DFT results

* gold, -3% biaxial strain in the (111) plane: SevenNet-0 (machine-learned potential) volume 18.1 Å³ per atom; vs measured: unstrained Au (Fm-3m): volume 16.88 Å³/atom (293 K, diffraction)
* F3Na3O3W (R3), +1.2% uniaxial strain along [0001]: DFT (LDA) volume 12.7 Å³ per atom
* FeSc (Pm-3m): DFT (LDA) (remark: doubtful) volume 14.0 Å³ per atom
* 3C-germanium carbide: DFT-r2SCAN volume 11.9 Å³ per atom
* Cu2GaInS4 (I-4): DFT (LDA) volume 19.1 Å³ per atom
* AlTa2Zn (Amm2), +2% biaxial strain in the (001) plane: HSEsol volume 16.4 Å³ per atom
* Al3AsIn3N4Sb (Cm): DFT-PBEsol volume 16.5 Å³ per atom
* Al3Ru2 (I4/mmm): r²SCAN-L volume 13.6 Å³ per atom